{"compound": "GaSc3InN5", "space_group": "Imm2", "method": "PET-OMAD-S (machine-learned potential)", "formation energy [eV per atom]": -1.2}
{"compound": "B3 C1 Pd8", "space_group": "P422, tetragonal", "method": "PBEsol", "density [g/cm³]": 10.75, "mean distance to the nearest neighbour [Å]": 2.308, "lattice constant a [Å]": 5.334, "lattice constant c [Å]": 4.863, "mean distance from the Pd site to its 4 nearest neighbours [Å]": 2.309}
{"compound": "BaCa2S3", "space_group": "Immm", "method": "PET-OMAD-S (machine-learned potential)", "shear modulus (Hill average) [GPa]": 24.51, "Young's modulus (Hill average) [GPa]": 62.54, "Poisson's ratio (Hill average)": 0.276, "longitudinal speed of sound in a polycrystal [km/s]": 4.918, "transverse speed of sound in a polycrystal [km/s]": 2.738, "elastic Debye temperature [K]": 304.3}
{"compound": "Ga2Se5 (gallium selenide)", "space_group": "I4/m, tetragonal", "method": "HLE17", "mean electron effective mass [electron masses]": 0.33}
{"compound": "CaZnGe2 (calcium zinc germanide)", "space_group": "R-3m, rhombohedral", "method": "r2SCAN", "density of states within about 0.2 eV of the Fermi level [states/eV per atom]": 0.463, "Drude plasma energy (mean over directions) [eV]": 5.531, "Drude plasma energy (in the basal plane) [eV]": 6.364, "Drude plasma energy (along c) [eV]": 3.287, "resistivity times mean free path, ρλ (mean over directions) [10⁻¹⁶ Ω m²]": 12.73, "resistivity times mean free path, ρλ (in the basal plane) [10⁻¹⁶ Ω m²]": 9.854}
{"compound": "LiHf2N3 (lithium hafnium nitride)", "space_group": "P-3m1, trigonal", "method": "PBEsol", "long-wavelength refractive index (mean over directions)": 2.868, "birefringence (extraordinary less ordinary index)": -0.667}
{"compound": "HfSiO4 (hafnium silicate)", "space_group": "P2_1/m, monoclinic", "method": "r2SCAN", "density [g/cm³]": 7.087, "mean distance to the nearest neighbour [Å]": 1.764, "lattice constant a [Å]": 5.731, "lattice constant b [Å]": 3.524, "lattice constant c [Å]": 6.827, "β of the conventional cell [°]": 113.1, "experiment": "HfSiO4 (tetragonal, I41/amd): density 7 g/cm³ (298 K)"}
{"compound": "S2 Te2 Ti1 W1", "space_group": "P-6m2, hexagonal", "system": "under uniaxial strain of -1% in the [11-20] direction", "method": "r2SCAN+rVV10", "largest spin moment on one atom [μB]": 0.104, "energy relative to the unstrained cell [meV/atom]": 0.884, "uniaxial stress, positive in tension [GPa]": -1.101}
{"compound": "K2TiF6", "space_group": "Fm-3m", "method": "PBEsol", "volume [Å³ per atom]": 16, "experiment": "K2TiF6 (P-3m1): volume 14.63 Å³/atom (diffraction)"}
{"compound": "Na2 O6 Sn1 Te1", "space_group": "R3, rhombohedral", "method": "PBEsol", "remark": "doubtful: two programs disagree under PBEsol", "hole mass (harmonic mean over directions) [m_e]": 5.527}
{"compound": "Pb3 S2 Se4 Sn3", "space_group": "P-3m1, trigonal", "method": "r2SCAN", "remark": "without LO-TO splitting", "highest zone-center phonon frequency [cm⁻¹]": 228}
{"compound": "SnSi3 (tin silicide)", "space_group": "Pmmn, orthorhombic", "system": "-2.25% (010) biaxial strain", "method": "PBEsol", "remark": "without LO-TO splitting", "highest zone-center phonon frequency [cm⁻¹]": 499}
{"compound": "MoAs2 (molybdenum diarsenide)", "space_group": "C2/m, monoclinic", "system": "pressurized to 5 GPa", "method": "PET-OMAD-S (machine-learned potential)", "bulk modulus [GPa]": 167}
{"compound": "In4P3As", "space_group": "Amm2", "method": "r2SCAN", "remark": "without LO-TO splitting", "highest zone-center phonon frequency [cm⁻¹]": 322}
{"compound": "S1 Se1 Zn2", "space_group": "P-4m2, tetragonal", "system": "pressurized to 3 GPa", "method": "PBEsol", "volume [Å³ per atom]": 20}
{"compound": "As2 B3 Sb1", "space_group": "I-4m2, tetragonal", "system": "+1% (001) biaxial strain", "method": "WC", "energy relative to the unstrained cell [meV/atom]": 2.338, "mean in-plane stress, positive in tension [GPa]": 2.604}
{"compound": "Zr6Ti4CuAg", "space_group": "I4/mmm", "method": "MACE-MPA-0 (machine-learned potential)", "formation energy [eV per atom]": 0.0}
{"compound": "Ca2 Cd1 O6 Te1", "space_group": "R3, rhombohedral", "method": "PBEsol", "calculated band gap [eV]": 2.0, "experiment": "Ca2 Cd1 O6 Te1 (P21/c): band gap 3.9 eV (powder, diffuse reflectance)"}
{"compound": "Ta2NbV3", "space_group": "R-3m", "method": "PET-OMAD-S (machine-learned potential)", "formation energy [eV per atom]": 0.0}
{"compound": "Ba2CuAgN (barium copper silver nitride)", "space_group": "P4/mmm, tetragonal", "method": "SevenNet-0 (machine-learned potential)", "elastic constant C44 [GPa]": 14.66, "Poisson's ratio (Hill average)": 0.322, "longitudinal speed of sound in a polycrystal [km/s]": 3.412, "transverse speed of sound in a polycrystal [km/s]": 1.747, "elastic Debye temperature [K]": 196.5}
{"compound": "PtNiGeSi", "space_group": "Pmm2", "system": "at 5 GPa", "method": "HSEsol", "lowest optical phonon at the zone centre (negative if imaginary) [cm⁻¹]": 140.7}
{"compound": "CaAl2Si2O8 (CAS2)", "space_group": "P-3, trigonal", "method": "r2SCAN+D3(BJ)-ATM", "mean electronic relative permittivity": 2.533, "long-wavelength refractive index (mean over directions)": 1.591, "birefringence (extraordinary less ordinary index)": 0.006, "experiment": "CaAl2Si2O8 (anorthite, P-1): refractive index 1.58 (average index), size of the birefringence 0.013 (at 589 nm, approximate value)"}
{"compound": "BaAuAgSnGe", "space_group": "C2", "method": "HISS+SOC", "volume [Å³ per atom]": 24}
{"compound": "MgAl2B6 (magnesium aluminum boride)", "space_group": "P6/mmm, hexagonal", "method": "PBEsol", "lowest optical phonon at the zone centre (negative if imaginary) [cm⁻¹]": 248.4, "resistivity from phonons at 300 K (in the basal plane) [μΩ cm]": 3.171, "resistivity from phonons at 300 K (along c) [μΩ cm]": 2.061, "electron-phonon coupling constant λ": 0.237, "electrons' mean free path at 300 K [nm]": 50.90}
{"compound": "TiRhPdCu", "space_group": "Pmmm", "method": "PBEsol", "resistivity at 300 K [μΩ cm]": 14}
{"compound": "NaSe (sodium diselenide)", "space_group": "P-1, triclinic", "method": "LDA", "calculated smallest direct gap [eV]": 0.758}
{"compound": "TlKF2 (thallium potassium fluoride)", "space_group": "R-3m, rhombohedral", "method": "PBEsol+D3(BJ)", "hole mass (harmonic mean over directions) [m_e]": 2.872, "shear modulus (Hill average) [GPa]": 17.27, "Young's modulus (Hill average) [GPa]": 45.40, "elastic constant C11 [GPa]": 59.17, "elastic constant C12 [GPa]": 24.09}
{"compound": "intermetallic MoPt2", "space_group": "Immm, orthorhombic", "method": "HSE06", "volume [Å³ per atom]": 15, "experiment": "volume 15.06 Å³/atom (diffraction)"}
{"compound": "α-krypton difluoride", "space_group": "I4/mmm, tetragonal", "system": "pressurized to 4 GPa", "method": "r2SCAN+rVV10", "calculated band gap [eV]": 3.1}
{"compound": "intermetallic La2Rh2Ag", "space_group": "P2/m, monoclinic", "method": "PET-MAD-S 1.6 (machine-learned potential)", "shear modulus (Hill average) [GPa]": 19.49, "Young's modulus (Hill average) [GPa]": 53.37, "Poisson's ratio (Hill average)": 0.369, "longitudinal speed of sound in a polycrystal [km/s]": 3.340, "transverse speed of sound in a polycrystal [km/s]": 1.520, "elastic Debye temperature [K]": 178.6}
{"compound": "Ga2 Na2 Se1 Te3", "space_group": "C2, monoclinic", "method": "PBE0+SOC", "calculated band gap [eV]": 2.9}
{"compound": "Br1 Cl5 Na2 Th1", "space_group": "Cm, monoclinic", "method": "r2SCAN+D3(BJ)", "highest zone-centre vibration of the computed cell [cm⁻¹]": 284.1, "energy of mixing from Na2ThBr6 and Na2ThCl6 in the P-31m structure [meV/atom]": 1.238}